DFT results

When delta1-MoN (-1% [1-100] uniaxial strain) is calculated with PET-MAD-S 1.6 (machine-learned potential) (remark: without LO-TO splitting), the maximum zone-center phonon frequency (no LO-TO splitting) is 399 1/cm.

We ran SevenNet-l3i5 (machine-learned potential) on tetragonal Ba₂ScTaO₆ (P4/mmm) (remark: without LO-TO splitting) and found that its maximum zone-center phonon frequency (no LO-TO splitting) is 716 1/cm.

We ran r²SCAN on MgCdZnO3 (P3m1) (remark: without LO-TO splitting) and found that its maximum zone-center phonon frequency (no LO-TO splitting) is 633 1/cm.

We ran GGA-PBEsol on tetragonal Pb₂ZrTiO₆ (I4mm) (remark: without LO-TO splitting) and found that its maximum zone-center phonon frequency (no LO-TO splitting) is 801 1/cm.

When rhombohedral GeSi₄C₅ (R3m) is calculated with SevenNet-0 (machine-learned potential) (remark: without LO-TO splitting), the maximum zone-center phonon frequency (no LO-TO splitting) is 840 1/cm.

When Al2SeS (P-3m1) (on the lattice of Ga2SeS) is calculated with MACE-MPA-0+D3(BJ) (machine-learned potential) (remark: without LO-TO splitting), the maximum zone-center phonon frequency (no LO-TO splitting) is 415 1/cm.

When trigonal IrCo₂Ni (P3m1) is calculated with PET-OMat-S (machine-learned potential) (remark: without LO-TO splitting), the maximum zone-center phonon frequency (no LO-TO splitting) is 288 1/cm.

When cubic Ba₂ZrPbO₆ (Fm-3m) is calculated with r²SCAN (remark: without LO-TO splitting), the maximum zone-center phonon frequency (no LO-TO splitting) is 750 1/cm.

We ran PET-OMAD-S (machine-learned potential) on monoclinic ScGa₂AlN₄ (Pm) (remark: without LO-TO splitting) and found that its maximum zone-center phonon frequency (no LO-TO splitting) is 698 1/cm.

We ran GGA-PBE on rock-salt LaP (remark: without LO-TO splitting) and found that its maximum zone-center phonon frequency (no LO-TO splitting) is 151 1/cm.

We ran MACE-MPA-0 (machine-learned potential) on monoclinic Ta₂VMn (P2/m) (remark: without LO-TO splitting) and found that its maximum zone-center phonon frequency (no LO-TO splitting) is 227 1/cm.

We ran MACE-MPA-0 (machine-learned potential) on tetragonal PtRu₂ (I4/mmm) (remark: without LO-TO splitting) and found that its maximum zone-center phonon frequency (no LO-TO splitting) is 215 1/cm.

We ran MACE-MPA-0 (machine-learned potential) on trigonal CdHgSSe (P3m1) (-0.8% [0001] uniaxial strain) (remark: without LO-TO splitting) and found that its maximum zone-center phonon frequency (no LO-TO splitting) is 238 1/cm.

We ran PET-OMAD-S (machine-learned potential) on tetragonal CrReO₆ (P4mm) (remark: without LO-TO splitting) and found that its maximum zone-center phonon frequency (no LO-TO splitting) is 929 1/cm.

We ran MACE-MPA-0 (machine-learned potential) on Pb3HfSn2O9 (Cmmm) (remark: without LO-TO splitting) and found that its maximum zone-center phonon frequency (no LO-TO splitting) is 746 1/cm.

When paraguanajuatite (Bi₂Se₃) is calculated with PET-OMAD-S+D3(BJ) (machine-learned potential) (remark: without LO-TO splitting), the maximum zone-center phonon frequency (no LO-TO splitting) is 184 1/cm. In experiments on Bi2Se3 (R-3m), the highest zone-centre phonon is 172 cm⁻¹ (rhombohedral alpha, single crystal, Raman spectroscopy).